Simulation summary

Within GGA-PBEsol, a neutral rubidium vacancy in cubic CdF3Rb (simulation box of 40 atoms) is found to have a calculated largest energy gap near the Fermi level of 3.166 eV and a calculated highest occupied to lowest unoccupied eigenvalue gap of 0.000 eV.
ε-FeSi-type NiSi was studied in LDA (VWN), where its electronic density of states near the Fermi level (within about 0.4 eV) equals 0.354 states/eV per atom.
Within PET-OMat-S (machine-learned potential), an AsPSiZn(010) slab [Cc] (d_slab = 11.6 Å) is found to have a surface energy per unit area of 0.72 J m⁻².
Within GGA-PBEsol, an α-F2Pb(010) slab [Pnma] (d_slab = 7.7 Å) is found to have an ionization potential (IP) of 6.64 eV.
a Ge2IrPt(100) slab [Pmn21] (d_slab = 5.5 Å) was studied in r²SCAN, where its mean nearest-neighbor separation equals 2.443 angstrom, its film thickness (nucleus to nucleus) equals 3.672 angstrom and its minimum atomic pair distance r_min equals 2.420 angstrom.
Within GGA-PBE, a MoNi4V(110) slab [C2/m] (d_slab = 4.9 Å) is found to have an electronic density of states near the Fermi level (within about 0.2 eV) of 1.508 states/eV per atom.
Within SevenNet-0 (machine-learned potential), F substituting for O (4-fold site) in Zn2SnGeO6 [R3] (1 in 24) is found to have a substitutional energy of -0.18 eV.
a CaF2-type NiSi2(111) slab (d_slab = 9.3 Å) was studied in GGA-PBE (remark: doubtful: it includes the strain energy of another functional's geometry), where its surface energy per unit area equals 0.99 J m⁻².
A (100)-oriented film of In3ScTe4 (thickness ~8 Å, S replacing the outermost Te atoms) was studied in DFT-LDA, where its mean nearest-neighbor separation equals 2.741 angstrom, its vertical distance between the top and bottom atoms equals 6.521 angstrom and its distance from a substituent to the closest unsubstituted atom of the slab equals 2.409 angstrom.
The (11-20) surface of GaAl2P3 [P3m1] (5.8 Å film) was studied in GGA-PBEsol, where its ionization potential (IP) equals 5.59 eV.
Within SevenNet-l3i5+D3(BJ) (machine-learned potential), a two-dimensional structure of ordered GaSe0.5S0.5 [C2/m] (layer count 1) is found to have a cleavage energy of 0.30 J m⁻².
A neutral S-on-Sn antisite (site 2 of 2) in Ti2Sn2S7Te [Pm] (24-atom cell, from the pure elements) was studied in PBE+D3(BJ), where its defect formation enthalpy ΔH_f equals 2.52 eV.
Within r2SCAN+rVV10, SeSnTeZn [R3m] is found to have a calculated direct band gap of 0.488 eV.
Nb [Im-3m] was studied in r²SCAN, where its V/N equals 18.3 Å3/atom. Experimentally, it has a volume of 17.98 Å³/atom (diffraction).
A (100)-oriented film of MoO2 (thickness ~9 Å, Se replacing the outermost O atoms) was studied in PW91, where its electronic density of states near the Fermi level (within about 0.2 eV) equals 0.416 states/eV per atom, its spin polarization around the Fermi energy equals 0.47 % and its largest local spin magnetic moment μ_spin equals 1.548 μB.
A neutral Hf interstitial in YHfZr2 [P3m1] (48-atom cell) was studied in GGA-PBE, where its greatest distance moved by any host atom equals 2.409 angstrom.
A magnesium-for-gallium substitution in β-AlGaO3 (16.7% Mg substitution) was studied in GGA-PBE (remark: doubtful), where its total magnetic moment per cell equals 0.999 μB.
Within GGA-PBEsol, ordered In0.5Ga0.5Se0.75Te0.125S0.125 [Amm2] is found to have an electronic density of states near the Fermi level (within about 0.4 eV) of 0.069 states/eV per atom.
Within MACE-MPA-0 (machine-learned potential), Fe3InC [Pm-3m] is found to have a V/N of 11.7 Å3/atom.
FeMnTe2 [P-3m1] was studied in GGA-PBEsol (remark: doubtful), where its spin polarization around the Fermi energy equals 7.16 %.
Within GGA-PBE, a neutral oxygen vacancy in O3Sc2 [R-3c] (40-atom cell, O-rich growth conditions) (remark: doubtful: it includes the strain energy of another functional's geometry) is found to have a defect formation enthalpy ΔH_f of 6.54 eV.
Within GGA-PBEsol, a Ni3Sn4(001) slab [C2/m] (d_slab = 10.0 Å) is found to have a work function φ of 4.37 eV.
Within r2SCAN+rVV10, a BGaN2(11-20) slab [P3m1] (d_slab = 4.3 Å) is found to have a calculated direct band gap of 1.863 eV.
a NZr(10-10) slab [P63/mmc] (d_slab = 8.3 Å) was studied in GGA-PBE, where its surface energy per unit area equals 1.53 J m⁻².